## FeZn13 (C2/m)
GGA-PBEsol results
cell volume per atom: 14 Å3/atom
measured: volume 14.66 Å³/atom (293 K, diffraction)

## rocksalt LiBr
LDA results
total (electronic + ionic) dielectric constant: 12
measured: static permittivity 13.25

## Ga2AlC2 (I4/mmm)
MACE-MPA-0 (machine-learned potential) results
remark: doubtful: it relaxed to a cell whose proportions differ from the given one's by over 8%; without LO-TO splitting
highest phonon wavenumber at q = 0 (without LO–TO splitting): 778 cm-1

## MgCd3O4 (Amm2)
PET-OMat-S (machine-learned potential) results
cell volume per atom: 16 Å3/atom

## Ag2GeO2 (C2/c)
GGA-PBEsol results
cell volume per atom: 15 Å3/atom

## ZrSiO₄ (I4₁/amd), +1.5% [001] uniaxial strain, lateral dimensions fixed
rigid-ion Morse (force field) results
ΔE vs. the undeformed cell: 3.389 meV atom⁻¹
tension-positive uniaxial stress: 6.490 GPa

## GeSiC (P3m1)
r²SCAN results
N(E) within ~0.2 eV of EF: 0.154 states/eV per atom

## orthorhombic WP, biaxial ε∥ = +0.75%, (001) plane
AM05 results
calculated energy gap: 0.0 eV
measured: unstrained WP (B31, Pnma): band gap 0 eV (a metal, no gap)